- ordered RbPbP0.5As0.5 [P3m1]: r²SCAN computed min. direct gap 0.785 eV
- Ag1 O3 Se1 [P21/m]: HSE06 computed min. direct gap 1.999 eV
- ordered Mg0.125Cd0.875Se0.125Te0.875 [Pmm2]: PBEsol computed min. direct gap 0.728 eV
- delafossite InAgO2: HSE06 computed min. direct gap 2.539 eV; vs experiment: smallest direct gap = 3.0 eV (3-layer polytype, powder, diffuse reflectance)